First-principles data

SnAuCu [I4/mmm] / r²SCAN / cell parameter a: 4.120 Å / lattice parameter c: 12.79 Å / density: 11.60 g/cc / nearest-neighbor distance averaged over all atoms: 2.685 Å / minimum first-shell distance around Au: 2.655 Å / longest Au–X distance (X = first-shell neighbor): 2.929 Å
CsN$_{3}$ (caesium azide) [P4/mmm] / MS0 / calculated VBM–CBM gap: 4.14 eV
Sn$_{2}$Ag [Pnnm] / HSE / atomic volume: 25.6 Å³ per atom
LuCaNaF$_{6}$ [P3] / GGA-PBEsol (remark: without LO-TO splitting) / maximum zone-center phonon frequency (no LO-TO splitting): 431 cm^-1
AgPdHf$_{2}$ [P4/mmm], on the lattice of Lu2PdAg / LDA+U / density of states within about 0.2 eV of the Fermi energy: 1.132 states/eV per atom
AuAgLa$_{2}$Ba$_{2}$Se$_{2}$Te$_{4}$ [Amm2] / PET-OMAD-S (machine-learned potential) / bulk modulus: 39 GPa
CsYIn2Br6 [R3] / GGA-PBEsol / atomic volume: 39.4 Å³ per atom
NiCuAg$_{8}$ [Cmmm] / LDA / density of states within about 0.2 eV of the Fermi energy: 0.320 states/eV per atom
CoMo$_{2}$Ta$_{3}$ [P4/mmm] / GGA-PBEsol / heat of formation: -0.16 eV/atom
ZrS$_{2}$ (zirconium disulphide) [R$\bar{3}$m] / r2SCAN+rVV10 (remark: without LO-TO splitting) / maximum zone-center phonon frequency (no LO-TO splitting): 326 cm^-1 [experiment: ZrS2 (1T trigonal, P-3m1): highest zone-centre phonon = 334 cm⁻¹ (300 K, micro-Raman spectroscopy)]
Au5Al3 [Cmmm] / v2-sregTM / density of states within about 0.2 eV of the Fermi energy: 0.225 states/eV per atom
MgZn2O3 [I4/mmm], +2.25% biaxial strain in the (001) plane / DD-RSH-CAM / calculated VBM–CBM gap: 4.55 eV [experiment: MgZn2O3 (alloy, P63mc): band gap = 3.99 eV (film, optical transmission)]
SrZnNBr [R-3m] / GGA-PBEsol (remark: without LO-TO splitting) / maximum zone-center phonon frequency (no LO-TO splitting): 453 cm^-1
Ba2GaAl7 [P-4m2] / GGA-PBEsol / atomic volume: 22.8 Å³ per atom
SnPb$_{2}$CaTe$_{4}$ [P2/m], +2.4% uniaxial strain along [001], other dimensions held / HSE (remark: without LO-TO splitting) / maximum zone-center phonon frequency (no LO-TO splitting): 165 cm^-1
NbHfC$_{2}$ [R$\bar{3}$m], +3% biaxial strain in the (11-20) plane / r²SCAN / ⟨v$_{F}$⟩: 6.340 10⁵ m/s / unscreened plasma energy averaged over polarisation directions: 5.730 eV / directionally averaged resistivity–mean free path product: 10.44 10⁻¹⁶ Ω m² / E$_{strain}$: 38.34 meV/atom / ⟨σ$_{∥}$⟩ (tension positive): 16.62 GPa